Calculated properties

We ran r²SCAN+SOC on tetragonal Nb<sub>2</sub>Ga (space group I4/mmm, No. 139) and found that its volume is 17 Å³/atom.
When In3Ga5Se5S3 (space group P3m1) (at 4 GPa) is calculated with PET-MAD-S 1.6+D3(BJ) (machine-learned potential), the volume is 23 Å³/atom.
When orthorhombic ordered InP<sub>0.4</sub>As<sub>0.6</sub> (space group Imm2, No. 44) is calculated with r2SCAN, the volume is 27 Å³/atom.
We ran HSE06 on rhombohedral InGa<sub>5</sub>ScSb<sub>7</sub> (space group R3m, No. 160) and found that its volume is 31 Å³/atom.
We ran PET-OMAD-S (machine-learned potential) on trigonal MgCd<sub>2</sub>Te<sub>3</sub> (space group P-3m1, No. 164) and found that its volume is 27 Å³/atom.
We ran mBEEF on trigonal RbHgBiF<sub>6</sub> (space group P312, No. 149) and found that its volume is 21 Å³/atom.
When hexagonal ScNiMg (space group P-62m, No. 189) is calculated with PBEsol, the volume is 17 Å³/atom.
We ran HSE06 on V4N2AsSb (space group P-6m2) and found that its volume is 12 Å³/atom.
We ran r2SCAN on rhombohedral La<sub>6</sub>IrO<sub>12</sub> (space group R-3, No. 148) (+0.8% [0001] uniaxial strain) and found that its volume is 16 Å³/atom.
When HgMg3STe3 (space group Amm2) is calculated with MACE-MPA-0 (machine-learned potential), the volume is 33 Å³/atom.
We ran rVV10 on V2CdCl6 (space group C2/m) (remark: not the ground state) and found that its volume is 23 Å³/atom.
We ran MACE-MPA-0 (machine-learned potential) on tetragonal SrAgGa<sub>3</sub> (space group I4mm, No. 107) and found that its volume is 22 Å³/atom.
We ran PBEsol on trigonal Ga<sub>5</sub>AlAs<sub>6</sub> (space group P31m, No. 157) and found that its volume is 23 Å³/atom.
When In5As4P (space group Imm2) is calculated with HSE06, the volume is 28 Å³/atom.
We ran PBEsol on rhombohedral Ga<sub>2</sub>O<sub>3</sub> (space group R3m, No. 160) and found that its volume is 10 Å³/atom. In experiments on Ga2O3 (C2/m), the volume is 10.44 Å³/atom (273 K, diffraction).
When trigonal Ti<sub>4</sub>V<sub>2</sub>CN<sub>5</sub> (space group P3m1, No. 156) is calculated with r2SCAN, the volume is 9 Å³/atom.
When cubic SrAu<sub>4</sub>In (space group F-43m, No. 216) is calculated with PET-OMat-S (machine-learned potential), the volume is 22 Å³/atom.
When orthorhombic Ta<sub>3</sub>Ru (space group Immm, No. 71) is calculated with PET-OMAD-S (machine-learned potential), the volume is 17 Å³/atom.
We ran PET-MAD-S 1.6 (machine-learned potential) on rhombohedral ordered LiMg<sub>0.5</sub>Hg<sub>0.5</sub>F<sub>3</sub> (space group R3, No. 146) and found that its volume is 11 Å³/atom.
When monoclinic CoIr<sub>3</sub>Pt<sub>8</sub> (space group C2/m, No. 12) is calculated with HISS (remark: doubtful), the volume is 15 Å³/atom.
When Co2HfGa (space group P4/mmm) (-1.5% biaxial strain in the (001) plane) is calculated with MACE-MPA-0 (machine-learned potential), the volume is 13 Å³/atom.
We ran SevenNet-0 (machine-learned potential) on orthorhombic Ba<sub>3</sub>Ca<sub>4</sub>O<sub>7</sub> (space group Immm, No. 71) and found that its volume is 18 Å³/atom.
When tetragonal HfTiZnCu (space group P4mm, No. 99) is calculated with LDA, the volume is 15 Å³/atom.
We ran PET-OMat-S (machine-learned potential) on cubic TaPtTl (space group F-43m, No. 216) and found that its volume is 21 Å³/atom.